{"compound": "TiSe", "space_group": "P-6m2", "method": "HSE06", "volume [Å^3/atom]": 16.7, "observed": "TiSe (P63/mmc): volume 17.06 Å³/atom (diffraction)"}
{"compound": "BaNi₃", "space_group": "R3̄m", "method": "r2SCAN", "volume [Å^3/atom]": 19.2}
{"compound": "Cs₂TlGaSe₆", "space_group": "Cm", "method": "PET-OMat-S (machine-learned potential)", "volume [Å^3/atom]": 36.5}
{"compound": "SrPtGa", "space_group": "P6̄m2", "method": "WC", "volume [Å^3/atom]": 23.6}